Calculated properties

thallium nickel hafnium fluoride (TlNiHf₂F₁₁) in No. 2 | PBE+U | largest spin moment on one atom 1.860 μB
TaNbP2 in Pmm2 | PET-OMat-S (machine-learned potential) | lowest optical phonon at the zone centre (negative if imaginary) 128.5 cm⁻¹
ZnSCl in P21/m | r²SCAN+D3(BJ) | volume 18.7 Å³/atom
titanium niobium carbide (TiNbC₂) in No. 166 | DFT (r2SCAN) | density of states within about 0.2 eV of the Fermi level 0.298 states/eV per atom | mean Fermi velocity 6.620 10⁵ m/s
lead tin selenide (PbSn₄Se₅) in No. 139, [100] axis strained uniaxially by +0.75% | PET-OMAD-S (machine-learned potential) | energy relative to the unstrained cell 0.177 meV/atom | uniaxial stress, positive in tension 0.270 GPa
BaCdAsF in P4/nmm | DFT-PBEsol | theoretical band gap 1.03 eV
Ta3NbO10 in Amm2, -1.6% biaxial strain in the (001) plane | SevenNet-l3i5 (machine-learned potential) | volume 17.5 Å³/atom
yttrium manganese niobium germanide (YMn₃Nb₃Ge₆) in No. 183 | DFT-PBEsol | density of states within about 0.4 eV of the Fermi level 0.500 states/eV per atom | spin polarisation near the Fermi level 10.96 % | largest spin moment on one atom 2.024 μB
tungsten molybdenum telluride (WMoTe₄) in No. 187 | rVV10 | energy of formation -0.07 eV/atom
scandium yttrium aluminum nitride (Sc₃Y₂AlN₆) in No. 156, constrained to the Sc₃In₂AlN₆ lattice | DFT (r2SCAN) | theoretical band gap 2.85 eV
GeSi₂ in No. 44, (001) in-plane biaxial strain of +0.8% | PET-OMAD-S (machine-learned potential) | volume 21.0 Å³/atom
Mn₂Sb₂Te₅ in No. 164, AFM stacking of FM (101̄1) layers | DFT (r2SCAN) | net moment 0.00 μB/atom
In₄PAs₂Sb in No. 156, P3m1 chemical order, 10% hetero-pairs | DFT-PBEsol | theoretical band gap 0.00 eV
HfZrN2 in P4/mmm, +0.8% biaxial strain in the (001) plane | PET-MAD-S 1.6 (machine-learned potential) | energy relative to the unstrained cell 2.555 meV/atom | mean in-plane stress, positive in tension 4.216 GPa
AgMnAsO4 in P-1 | PBE+U | largest spin moment on one atom 4.620 μB
monoclinic HfO₂ in No. 14, (100) in-plane biaxial strain of -0.5% | DFT-PBEsol | volume 11.3 Å³/atom; vs measured: unstrained HfO2 (P21/c): volume 11.53 Å³/atom (diffraction)
Al₃PAsSb in No. 8 | SevenNet-l3i5 (machine-learned potential) | volume 24.8 Å³/atom
Ga₂Al₂PAs₃ in No. 115, (001) in-plane biaxial strain of -1% | DFT (LDA) | theoretical smallest direct gap 1.107 eV
lithium magnesium gallium oxide (LiMg₆GaO₈) in No. 123, uniaxial [110] strain of +2%, laterally clamped | MS2 (remark: doubtful) | hole mass (harmonic mean over directions) 1.390 m_e
Na2AuP in Cmcm, +1% uniaxial strain along [001] | GW (G0W0 from PBE) | theoretical band gap 0.56 eV
titanium tantalum silicide (TiTaSi₄) in No. 22 | MS2 | density of states within about 0.2 eV of the Fermi level 0.250 states/eV per atom
TiSnSe4 in Imma | DFT (r2SCAN) | energy of formation -0.80 eV/atom
scandium indium nitride (ScInN₂) in No. 166, at a pressure of 6 GPa | DFT-PBEsol (remark: without LO-TO splitting) | top optical phonon 603 cm-1
β′-MoO₃, (001) in-plane biaxial strain of -0.5% | DFT-PBEsol | volume 13.5 Å³/atom; vs measured: unstrained MoO3 (P21/c): volume 13.34 Å³/atom (diffraction)